First-principles data

When La3B2N4 (#71) is calculated with DFT (r2SCAN), the volume is 14.2 Å³ per atom.
We ran hybrid DFT (HSE06) on Ba2Cd(BO3)2 (C2/m) and found that its theoretical least direct gap is 5.04 eV.
We ran DFT (r2SCAN) on NaSnN (#186) and found that its volume is 17.4 Å³ per atom. As measured, it has a volume of 17.44 Å³/atom (220 K, diffraction).
We ran DFT (r2SCAN) on A15 V3Rh and found that its formation energy is -0.36 eV per atom.